Calculated properties

When TiN is calculated with SevenNet-l3i5 (machine-learned potential), the cell volume per atom is 9.6 Å³ per atom. In the lab, it shows a volume of 9.51 Å³/atom (diffraction).

We ran HSEsol on a neutral Se vacancy (V_Se) (4-fold site) in a sheet of YHSe₂ (32-atom supercell) and found that its conduction band minimum below the vacuum level is 4.03 eV.